First-principles data

formula, symmetry, system, method, result, measured
BaAlBO4, Cm, -, DFT-r2SCAN, calculated band gap E_g 4.9 eV, -
AlTiTaO6, Fdd2, -, DFT-PBE, formation enthalpy -3.0 eV atom⁻¹, -
LaAgBi2, P4/nmm, -, DFT-r2SCAN, magnetization M 0.0 μ_B/atom, -
hexagonal Laves phase HfAl2, -, -, DFT-r2SCAN, K_0 128 GPa, -
KAg2NbS4, I-42m, -, r2SCAN+rVV10, crystal density 4.09 g/cc; E_compound − E_competing phases 34 meV atom⁻¹; atomisation energy per atom 4.11 eV atom⁻¹, -
Ta7S, P4/nmm, non-spin-polarized, r2SCAN+rVV10, crystal density 15.35 g/cc; atomisation energy per atom 7.95 eV atom⁻¹; DOS at E_F 0.881 per eV per atom, -
Cs2KCdCl5, Pmm2, -, r2SCAN+rVV10, magnetization M 0.0 μ_B/atom, -
Ca(OH)Cl (calcium hydroxide chloride), P63mc, -, optB86b-vdW, formation enthalpy -2.3 eV atom⁻¹, -
As2O3 (arsenious oxide), Pnma, non-spin-polarized, DFT-r2SCAN, cell volume per atom 16 Å³ per atom, As2O3 (P21/c): volume 15.41 Å³/atom (diffraction)
Fe2MnSi, P4/mmm, -, DFT-r2SCAN, crystal density 6.94 g/cc; E_compound − E_competing phases 40 meV atom⁻¹; atomisation energy per atom 4.53 eV atom⁻¹; DOS at E_F 0.30 per eV per atom, -
CsBiCoO4, P63, -, r2SCAN+U, crystal density 5.24 g/cc, -
Na2Li2B2O5, Cmcm, -, DFT-r2SCAN, cell volume per atom 10 Å³ per atom, "volume 10.07 Å³/atom (296 K, diffraction)"
H2TeO4 (metatelluric acid), P21/c, -, r2SCAN+rVV10, cell volume per atom 9 Å³ per atom, -
Bi2Hf5S13, C2/m, -, DFT-HSE06, calculated lowest direct bandgap 1.97 eV, -
U2C3N, C2/m, -, DFT-r2SCAN, site magnetic moment (max.) 1.26 μ_B; magnetization 0.00 T; spin polarization ratio at the Fermi energy (absolute value) 0.0 %, -
K4ScCr2F12, Fdd2, -, r2SCANh, site magnetic moment (max.) 3.10 μ_B; magnetization 0.00 T; min(E_non-FM) − E_FM -7 meV per magnetic atom, -
Ba5Ta2O9Cl2, P63/mmc, -, DD-r2SCANH with spin-orbit coupling, DD-r2SCANH minimum direct gap minus fundamental gap 0.00 eV, -
AgAu5I6, C2/m, -, HSE06+D3, cell volume per atom 31 Å³ per atom, -
K5AuSb2, R-3m, -, r2SCAN+rVV10, crystal density 3.69 g/cc; E_compound − E_competing phases -18 meV atom⁻¹; atomisation energy per atom 2.34 eV atom⁻¹, -
cubic thallium manganese trichloride, -, -, r2SCAN+U+rVV10, crystal density 4.89 g/cc; E_compound − E_competing phases 16 meV atom⁻¹, TlMnCl3 (phase not stated): density 4.76 g/cm³ (immersion in toluene)
HfAsH, P63/mmc, -, DFT-PBE, crystal density 10.22 g/cc; atomisation energy per atom 4.61 eV atom⁻¹, -
MgNiO(OH)F, P3m1, -, DFT-HSE06, calculated band gap E_g 4.2 eV, -
LiMnSbO4, P4/nmm, -, r2SCAN+U, magnetization M 0.0 μ_B/atom, -
RbMnScSe3, Cmcm, -, r2SCAN+rVV10, calculated lowest direct bandgap 1.73 eV, -